- BaSbO3 (R-3, rhombohedral): HSE06 hybrid DFT (remark: doubtful: two programs disagree under PBEsol) theoretical band gap 1.65 eV; vs lab value: BaSbO3 (breathing-distorted cubic perovskite, Fm-3m): smallest direct gap 2.54 eV (powder, 300 K, diffuse reflectance spectroscopy)
- Sc2Pb (P63/mmc, hexagonal): r2SCAN meta-GGA volume 23.4 Å³/atom
- TeS2 (tellurium disulfide) (C2, monoclinic), +2.4% biaxial strain in the (100) plane: rev-vdW-DF2 (remark: doubtful: it relaxed to a cell whose proportions differ from the given one's by over 8%) theoretical smallest direct gap 0.852 eV
- Ga3Al2AsSb4 (Imm2, orthorhombic), -0.75% uniaxial strain along [010]: PET-OMat-S (machine-learned potential) volume 28.6 Å³/atom
- AgBiOSe (P4/nmm, tetragonal): r2SCAN meta-GGA lowest optical phonon at the zone centre (negative if imaginary) 20.73 cm⁻¹
- AlBN2 (P-4m2, tetragonal), at 2.5 GPa: B1WC theoretical smallest direct gap 4.297 eV
- vacancy-ordered double perovskite cesium hexabromotitanate: r2SCAN meta-GGA lowest optical phonon at the zone centre (negative if imaginary) 38.38 cm⁻¹, mean electronic relative permittivity 3.545, long-wavelength refractive index (mean over directions) 1.883, birefringence (extraordinary less ordinary index) 0.000
- KRb2Cu3As2 (R-3m): HISS hole mass (harmonic mean over directions) 0.972 m_e, shear modulus (Hill average) 7.47 GPa, Young's modulus (Hill average) 20.23 GPa, elastic constant C11 37.03 GPa, elastic constant C12 11.20 GPa, elastic constant C13 17.53 GPa
- Ta3In (P4/mmm, tetragonal), -1.2% biaxial strain in the (100) plane: r2SCAN meta-GGA lattice constant c 6.282 Å, density 14.75 g/cm³, mean distance to the nearest neighbour 2.863 Å, shortest distance from Ta to its first shell of neighbours 2.834 Å, longest distance from Ta to its first shell of neighbours 3.477 Å, strain normal to the (100) plane 1.324 %
- LiZrNO (P-6m2): DFT-LDA elastic constant C13 67.11 GPa, elastic constant C33 501.2 GPa, elastic constant C44 98.58 GPa, Poisson's ratio (Hill average) 0.333
- Rb2PdF2Br2 (Pmm2, orthorhombic): r2SCAN+D3(BJ) volume 26.9 Å³/atom
- SrZnSi2N4 (I-4, tetragonal): GLLB-SC hole mass (harmonic mean over directions) 1.952 m_e
- Zn4STe3 (Pmm2, orthorhombic): DFT (PBEsol) lowest optical phonon at the zone centre (negative if imaginary) 49.12 cm⁻¹, mean lattice thermal conductivity at 300 K 8.986 W/(m K), mean lattice thermal conductivity at 300 K with a single isotope of each element 9.271 W/(m K)
- Zr3C2 (R-3m, rhombohedral), on the lattice of Ta3C2: HISS+SOC density of states within about 0.2 eV of the Fermi level 0.260 states/eV per atom
- Cu7Al (P-6m2, hexagonal), on the lattice of Zn7Al: HISS+SOC theoretical band gap 0.00 eV
- Pd4Mg3In5 (P-43m, cubic): PET-OMat-S (machine-learned potential) volume 22.0 Å³/atom